cubic perovskite CaSnO3 (Pm-3m, no. 221) by PBE => average volume per atom 13.4 Å3/atom; vs observed: volume 12.28 Å³/atom (diffraction)
MoNi4 (I4/m, no. 87), under biaxial strain of +1.5% in the (001) plane by PET-OMat-S (machine-learned potential) => average volume per atom 11.8 Å3/atom; vs observed: unstrained MoNi4 (I4/m): volume 11.66 Å³/atom (diffraction)
Al2O3 (Fdd2, no. 43) by PET-OMat-S (machine-learned potential) => average volume per atom 8.6 Å3/atom; vs observed: Al2O3 (R-3c): volume 8.48 Å³/atom (diffraction)
TiN (P63/mmc, no. 194) by r2SCAN => average volume per atom 9.8 Å3/atom; vs observed: TiN (Fm-3m): volume 9.51 Å³/atom (diffraction)